Calculated properties

Task: estimate the r²SCAN+D3(BJ) result for InGaSTe (P1).
Answer: mean atomic volume 28.1 Å3/atom

Q: What does DFT (r2SCAN) give for BaMg$_{2}$Sb$_{2}$ (I4/mmm)?
A: The mean atomic volume is 31.0 Å3/atom.
In experiments on BaMg2Sb2 (P-3m1), the volume is 31.92 Å³/atom (diffraction).

Q: What does DFT (r2SCAN) give for FeCu$_{4}$S$_{4}$ (I$\bar{4}$2m)?
A: The mean atomic volume is 16.6 Å3/atom.

Q: What does DFT (PBEsol) give for Cd2MnS3 (P63mc) (+2% biaxial strain in the (11-20) plane) (remark: not the ground state)?
A: The mean atomic volume is 23.9 Å3/atom.

Q: What does MACE-MPA-0 (machine-learned potential) give for TiZrCGe (P-6m2)?
A: The mean atomic volume is 14.9 Å3/atom.

Q: What does LAK give for Zr2Cu2Si2AsP (P4mm)?
A: The mean atomic volume is 16.1 Å3/atom.

Q: What does DFT (PBEsol) give for ScTi (Pmma)?
A: The mean atomic volume is 19.8 Å3/atom.

Q: What does DFT (LDA) give for Mg$_{2}$Si (P6$_{3}$/mmc)?
A: The mean atomic volume is 19.3 Å3/atom.
As measured, Mg2Si (Fm-3m) has a volume of 21.22 Å³/atom (diffraction).

Q: What does hybrid DFT (HSE06) give for Pb$_{2}$Ge$_{2}$STe$_{3}$ (R3m) (+2.4% biaxial strain parallel to (0001))?
A: The mean atomic volume is 29.9 Å3/atom.

Q: What does DFT (LDA) give for NiAgPb4 (P4/mmm)?
A: The mean atomic volume is 24.3 Å3/atom.

Q: What does DFT (PBEsol) give for A15 Nb?
A: The mean atomic volume is 18.0 Å3/atom.
Measurements on Nb (Im-3m) find a volume of 17.98 Å³/atom (diffraction).

Task: estimate the r²SCAN+D3(BJ)-ATM result for ScGaO3 (R32).
Answer: mean atomic volume 10.6 Å3/atom

Task: estimate the PET-OMAD-S (machine-learned potential) result for Na$_{2}$CuSbS$_{4}$ (I$\bar{4}$2m).
Answer: mean atomic volume 24.0 Å3/atom

Q: What does DFT (PBEsol) give for KSc2NbO6 (R3)?
A: The mean atomic volume is 12.6 Å3/atom.

Task: estimate the PET-MAD-S 1.6+D3(BJ) (machine-learned potential) result for Zn$_{2}$CdAl$_{3}$Bi$_{3}$Te$_{3}$ (Cm).
Answer: mean atomic volume 31.0 Å3/atom

Task: estimate the PET-MAD-S 1.6 (machine-learned potential) result for Mo2RhAl9 (P312).
Answer: mean atomic volume 15.0 Å3/atom